Simulation summary

| Compound | Symmetry | System | Theory | Remark | Result | observed |
|---|---|---|---|---|---|---|
| Mn7Ge3O20 | #8 | - | r²SCAN | - | average volume per atom 12.2 Å³ per atom | - |
| Cs2TlBiSe3 | #198 | - | r2SCAN+rVV10 | - | density ρ 5.79 g cm⁻³; E_compound − E_competing phases 19 meV per atom; cohesive energy per atom 2.99 eV/atom | - |
| CdInPS | #160 | - | HSE06+D3 | - | magnetic moment per atom 0.00 μ_B/atom | - |
| YO(O2) | #12 | - | r2SCAN+rVV10 | - | theoretical VBM–CBM gap 1.20 eV | - |
| LiAlTe2 | #115 | - | r2SCAN+rVV10 | - | density ρ 4.09 g cm⁻³; cohesive energy per atom 3.39 eV/atom | - |
| In32GaBi31O | Pm | - | r2SCAN+rVV10 | - | magnetic moment per atom 0.00 μ_B/atom | - |
| (1 1 0)-oriented CsPt4Si4 surface | #87 | - | r²SCAN | - | workfunction 2.19 eV | - |
| tetragonal Mo5Si3 | #140 | - | r²SCAN | - | B0 256 GPa | bulk modulus 242 GPa (single crystal, average of single-crystal elastic constants) |
| GdAg12Cd5GaSn5Te12Se12 | #1 | - | r2SCAN+rVV10 | the magnetic order is undecided | magnetic moment per atom 0.15 μ_B/atom | - |
| KBa24Sb6I29 | #12 | - | HSEsol | - | formation enthalpy -1.77 eV/atom | - |
| ScMgCu4 | #216 | - | r²SCAN | - | elastic shear modulus 55 GPa; Young modulus 142 GPa | - |
| Ba7Zn2In4Sn6Br2 | #166 | - | r2SCAN+rVV10 | - | B0 34 GPa | - |
| Ca3Sc2Si3O12 | Ia-3d | - | r²SCAN | - | density ρ 3.52 g cm⁻³; E_compound − E_competing phases -41 meV per atom; cohesive energy per atom 6.58 eV/atom | - |
| B3AsO6 | #198 | - | HSE06 | - | theoretical direct band gap 6.89 eV | - |
| Ba4AgAsSe2 | #123 | neutral silver vacancy (V_Ag) | r2SCAN+rVV10 | - | vacancy-induced change in total magnetic moment 0.85 μ_B | - |
| Ge9Te2 | #115 | - | r2SCAN+rVV10 | - | B0 42 GPa | - |
| Zr4Be2Al2C7 | #164 | - | r²SCAN | - | average volume per atom 11.8 Å³ per atom | - |
| TlScTe2 | #166 | - | HSE06 | - | theoretical direct band gap 1.08 eV; theoretical Eg (with SOC) 0.35 eV | - |
| (1 -1 1)-oriented Mn13Ge2I24 surface | #2 | - | r2SCAN+U+rVV10 | - | γ_surf 0.21 J m-2 | - |
| Ba4WO7 | C2/c | (11-2) surface | r²SCAN | - | γ_surf 0.65 J m-2 | - |
| Na2HfGeO5 | P4/nmm | - | r2SCAN+rVV10 | - | formation enthalpy -2.57 eV/atom | - |
| GaSn2Br5 | #63 | - | r²SCAN | - | magnetic moment per atom 0.00 μ_B/atom | - |
| Sn(PO4)F | C2/c | - | r²SCAN | - | magnetic moment per atom 0.00 μ_B/atom | - |
| TlZrF7 | #14 | - | PBEsol | - | formation enthalpy -2.85 eV/atom | - |